First-principles data

According to r²SCAN+rVV10, OsPdS3 (P-1) has a density of 7.80 g/cm³, an energy above competing phases of 77 meV/atom, a cohesive energy of 4.88 eV/atom and a states at Fermi level of 0.10 per eV per atom.
At the r²SCAN level, ScTh2Ca (Fm-3m) shows a volume of 31 Å³/atom.
At the r²SCAN+rVV10 level, Ag5S3 (Amm2) shows a volume of 20 Å³/atom.
According to HSE, Ba4Hf3Ta8O23 (P-3m1) has a calculated band gap of 0.5 eV.
According to GGA-PBEsol, NbTi5Te8 (Pm) has a volume of 23 Å³/atom.
At the r²SCAN level, IrSc2SrO6 (P63/m) (remark: the magnetic order is undecided) shows a largest atomic moment of 0.47 μB, a magnetisation of 0.00 T and a lead of parallel spins over the best other order of -2 meV per magnetic atom.
At the r²SCAN level, U3Si (P63/mmc) shows a volume of 19 Å³/atom. When U3Si (Pm-3m) is measured, the volume is 20.52 Å³/atom (diffraction).
According to r²SCAN, the (11-20) facet of VGa3O7 (R3m) has a surface energy of 1.6 J/m2.